Simulation summary

formula	space group	system	functional	remark	result	observed
Ge3Si3N8	R3	-1% biaxial strain in the (10-10) plane	PBEsol	-	lattice parameter c 5.698 Å; theoretical density 4.773 g/cc; mean NN distance 1.759 Å; shortest center-to-vertex distance in the N coordination polyhedron 1.727 Å; longest N bond length in the first coordination shell 1.850 Å; strain perpendicular to the (10$\bar{1}$0) plane 0.716 %	-
Cd$_2$SnMgO$_4$	P4mm, no. 99	-	r2SCAN+D3(BJ)	-	calculated E$_{gap}$ 0.66 eV	-
InBNP	P3m1, no. 156	-	PBE	without LO-TO splitting	highest Γ-point phonon frequency 903 cm⁻¹	-
Sn$_3$PO$_4$F$_3$	R3, no. 146	-	PBE0@PBE	-	calculated lowest direct band-gap energy E$_{dir}$ 5.669 eV	optical gap 4.31 eV (at room temperature, by diffuse reflectance, on a powder)
HfZrO$_4$	Pmmn, no. 59	+1.6% axial strain along [001] at fixed cross-section	PET-OMat-S (machine-learned potential)	-	strain energy per atom 2.299 meV/atom; axial stress under uniaxial loading (tensile positive) 3.876 GPa	-
PdNi7Ge7Si	Pm	+1.6% biaxial strain in the (001) plane	PBE	-	strain perpendicular to the (001) plane -1.725 %	-
InGaAlP$_3$	P3m1, no. 156	in the unit cell of InGaAlAs$_3$	MACE-MPA-0 (machine-learned potential)	-	isotropic shear modulus μ (Hill approximation) 33.08 GPa; Hill-averaged Young's modulus 80.53 GPa; second-order elastic constant C$_{11}$ 94.80 GPa; second-order elastic constant C$_{12}$ 24.42 GPa; second-order elastic constant C$_{13}$ 19.83 GPa; second-order elastic constant C$_{33}$ 109.8 GPa	-
Ni$_{20}$B$_6$Sn$_3$	Fm$\bar{3}$m, no. 225	+1.5% uniaxial deformation along [111]	r²SCAN	doubtful	magnetic moment per atom 0.03 μ_B/atom	-
CoPt2NiAl4	I4mm	-	LDA	-	density of states N(E) averaged over approximately E$_F$ ± 0.2 eV 0.509 states/eV per atom; largest on-site spin moment 0.000 Bohr magnetons	-
antifluorite Mg$_2$Pb	-	+2% axial strain along [110] at fixed cross-section	PBEsol	-	lowest optical-branch frequency at the BZ center (negative for an imaginary mode) 162.4 cm⁻¹	-
SnSiO$_3$	Pm$\bar{3}$m, no. 221	-	r²SCAN	-	average electron effective mass 0.33 m_0	-
Zn2SiGeN4	Pc	-	mBJ	-	average electron effective mass 0.31 m_0	-
Cd$_4$SiS$_6$	Cc, no. 9	-	PBE	-	atomic volume 24.3 Å^3/atom	volume 22.78 Å³/atom (diffraction)
Al$_2$PAs	P$\bar{4}$m2, no. 115	-	HSE06	doubtful: it includes the strain energy of another functional's geometry	ΔE relative to the R3m configuration -1.527 meV/atom	-
Pd4GeSi3	Pm	+2% uniaxial strain along [100], other dimensions held	PBEsol	-	density of states N(E) averaged over approximately E$_F$ ± 0.2 eV 0.263 states/eV per atom	-
In$_3$Al$_4$P$_3$As$_4$	R3m, no. 160	-	PET-OMAD-S+D3(BJ) (machine-learned potential)	-	lowest optical-branch frequency at the BZ center (negative for an imaginary mode) 31.37 cm⁻¹	-
ScAl$_3$C$_3$	P6$_3$/mmc, no. 194	+1.5% (0001) biaxial strain	PBEsol	-	lowest optical-branch frequency at the BZ center (negative for an imaginary mode) 32.28 cm⁻¹	-
PbWO$_5$	I4mm, no. 107	-	CHGNet 0.3.0 (machine-learned potential)	without LO-TO splitting	highest Γ-point phonon frequency 933 cm⁻¹	-
GeSe	-	nanosheet, biaxial strain ε$_∥$ = -1.5%	PBE	-	strain energy per atom 4.017 meV/atom; avg. in-plane σ$_{2D}$ (tension > 0) -0.909 N/m	-
SnPtS$_4$	P$\bar{3}$m1, no. 164	-	PBE+D3(BJ)	without LO-TO splitting	highest Γ-point phonon frequency 350 cm⁻¹	-
tetragonal WSi2	I4/mmm	-0.5% biaxial strain in the (001) plane	PBEsol	-	strain perpendicular to the (001) plane 0.190 %	-
W3Mo5	C2	+2.4% biaxial strain in the (001) plane, other dimensions held	PBEsol	doubtful	strain energy per atom 33.87 meV/atom	-
TiPtS4	P2/m	on the lattice of HfPtS4	TASK	doubtful	average electron effective mass 1.30 m_0	-
MoSeS	P$\bar{3}$m1, no. 164	+1.2% (0001) biaxial strain	GLLB-SC	-	calculated E$_{gap}$ 0.91 eV	MoSeS (P3m1): optical gap 1.78 eV (film, 1 layer, 0 K, photoluminescence of the neutral exciton)